Calculated properties

Formula  Symmetry  System  Method  Remark  Result  experimental value
Cs2SiF6  Fm-3m  -  DFT (PBEsol)  -  cell length a 8.826 Å; density 3.941 g/cm³; average nearest-neighbor distance 2.034 Å  a = 8.895 Å (powder, Debye-Scherrer X-ray diffraction)
S6 Se2 V1 W3  P3m1  -  rVV10  -  cell length a 3.251 Å; lattice constant c 25.12 Å; density 6.882 g/cm³; average nearest-neighbor distance 2.450 Å  -
PdSn3  Cmce  +0.5% biaxial strain in the (001) plane  r2SCAN meta-GGA  -  cell length a 17.41 Å; b lattice parameter 6.542 Å; lattice constant c 6.509 Å; density 8.288 g/cm³; average nearest-neighbor distance 2.818 Å; minimum distance from Pd to its nearest neighbors 2.805 Å  PdSn3 (Cmce): a = 17.2, b = 6.47, c = 6.5 Å (diffraction, on the paper's own axes)
Hg3 Mg3 Se4 Te2  P3m1  at 1 gigapascals  r2SCAN meta-GGA  -  cell length a 4.376 Å; lattice constant c 21.29 Å; density 5.858 g/cm³; average nearest-neighbor distance 2.631 Å; minimum distance from Mg to its nearest neighbors 2.555 Å; d<sub>max</sub> from Mg to its first coordination shell 2.782 Å  -
Al5 Cu1 Rh4  P4/mmm  +2.4% isotropic strain within the (001) plane  r2SCAN meta-GGA  -  cell length a 3.036 Å; lattice constant c 14.66 Å; density 7.496 g/cm³; average nearest-neighbor distance 2.597 Å; minimum distance from Rh to its nearest neighbors 2.595 Å; d<sub>max</sub> from Rh to its first coordination shell 2.609 Å  -
Co2 Fe9 Mn3 Ni1  Cm  -  DFT (PBEsol)  doubtful  cell length a 4.199 Å; b lattice parameter 7.272 Å; lattice constant c 10.06 Å; density 9.212 g/cm³; average nearest-neighbor distance 2.400 Å; interaxial angle β in the conventional cell 98.01 degrees  -
Ga1 O4 Sc1 Zn1  R3m  -  r2SCAN meta-GGA  -  cell length a 3.281 Å; lattice constant c 25.57 Å; density 5.100 g/cm³; average nearest-neighbor distance 1.969 Å; minimum distance from Sc to its nearest neighbors 2.140 Å; d<sub>max</sub> from Sc to its first coordination shell 2.150 Å  -
Hf4 S10 Zr1  P-3m1  -  rev-vdW-DF2  -  cell length a 3.621 Å; lattice constant c 29.11 Å; density 5.655 g/cm³; average nearest-neighbor distance 2.547 Å  -